## HfNiSi(110) in F-43m, 4.0 Å slab
PW91 results
ionization potential: 3.59 eV

## Pb2SSe in P3m1, (11-20) surface, 4.2 Å film
TPSS results
ionization potential: 4.73 eV

## cubic InP(110) in F-43m, 16.6 Å slab
HSE06@PBE results
ionization potential: 5.56 eV
expt.: ionisation energy 5.69 eV ((110) face, photoelectric threshold)

## HfTiNi2Sn2 in Pmn21, (110) surface, 11.5 Å film
WC results
ionization potential: 3.88 eV

## TiS3 in P2_1/m, 2D sheet, layer number N = 1
r2SCAN+D3(BJ) results
ionization potential: 5.57 eV

## Cd3SSe2 in P-3m1, (10-10) surface, 3.4 Å film
optB88-vdW results
ionization potential: 4.78 eV

## GaS in R3m, 2D sheet, 2 ML
PBE+D3(BJ) results
ionization potential: 5.92 eV
expt.: GaS (P63/mmc): ionisation energy 6.5 eV (ultraviolet photoemission in ultrahigh vacuum)

## ZrTiO4(100) in P2_1, 9.7 Å slab
PBE results
ionization potential: 7.01 eV

## In2GaSe3 in Cm, 2D sheet, layer number N = 1
PBE+D3(BJ) results
remark: doubtful
ionization potential: 5.84 eV

## Ga2PAs(11-20) in P3m1, 7.8 Å slab
PBEsol results
ionization potential: 5.36 eV

## Al3NPSb(010) in Cm, 7.3 Å slab
PBEsol results
ionization potential: 5.02 eV

## α-GeSe in Pnma, sheet, 3 layers
rev-vdW-DF2 results
ionization potential: 4.71 eV
expt.: GeSe (orthorhombic (GeS-type, Pnma)): ionisation energy 5.47 eV (photoemission)

## Li3Sb(110) in Fm-3m, 6.9 Å slab
PBE results
ionization potential: 4.08 eV
expt.: Li3Sb (α, Na3As type, P63/mmc): ionisation energy 3.9 eV (photoemissive threshold)

## PbSbO2Br(100) in I4mm, 7.9 Å slab
PBE results
ionization potential: 5.49 eV

## Li4SSe(11-20) in R-3m, 8.3 Å slab
PBE results
ionization potential: 5.25 eV

## SnPb2Ge3(100) in I-4m2, 4.5 Å slab
PBE results
ionization potential: 4.35 eV